Simulation summary

orthorhombic ZrBaO3 (space group Imma, No. 74) was studied in HSE, where its theoretical E_gap equals 4.80 eV. In experiments on ZrBaO3 (cubic perovskite, Pm-3m), the band gap is 4.8 eV (powder, UV-visible spectroscopy). An atomically thin sheet of rhombohedral HfS2 (space group R-3m, No. 166) (4 layers thick) was studied in WC, where its theoretical E_gap equals 1.04 eV. When bulk HfS2 (phase not stated) is measured, the band gap is 1.96 eV (single crystal, 298 K, indirect, E perpendicular to c, optical transmission). Within r²SCAN, Ir2CuAl4 (space group R-3m) is found to have a theoretical E_gap of 0.00 eV. orthorhombic MgCa2O3 (0 0 1) (space group Immm, No. 71) (9.8-Å-thick slab) was studied in HSE03, where its theoretical E_gap equals 2.90 eV. The (110) surface of Y5PtAu4 (space group P4/mmm) (10.0 Å film) was studied in HSE, where its theoretical E_gap equals 0.00 eV. Within GGA-PBEsol, orthorhombic RhHfAs (0 1 0) (space group Pnma, No. 62) (7.8-Å-thick slab) is found to have a theoretical E_gap of 0.00 eV. Within rev-vdW-DF2, monoclinic SnZrS4 (space group Cm, No. 8) is found to have a theoretical E_gap of 0.00 eV. monoclinic Sc5SiS5 (1 0 0) (space group C2/m, No. 12) (16.5-Å-thick slab) was studied in HSE, where its theoretical E_gap equals 0.00 eV.